CrFBr2 (space group Immm), fixed CrFCl2 cell | DFT (LDA) | largest atomic spin magnetic moment: 2.683 μ_B | MAE (positive for easy axis): 0.041 meV atom⁻¹ | MAE per unit volume (positive for easy-axis anisotropy): 0.347 MJ/m³ | element-resolved orbital moment for the most magnetic element: -0.008 μ_B
D019 Fe3Ge (space group P6_3/mmc), ↑↓↑↓ spin order | DFT-PBEsol | largest atomic spin magnetic moment: 1.775 μ_B; vs measured: Fe3Ge (hexagonal kagome, Mn3Sn type, P63/mmc): ordered moment = 2 μB (for Fe)
Cr2OSBr2 (space group Pmmn), at 1 GPa | DFT (LDA) | largest atomic spin magnetic moment: 3.258 μ_B
O (space group P42/mnm), at 4 GPa | DFT (LDA) | largest atomic spin magnetic moment: 0.590 μ_B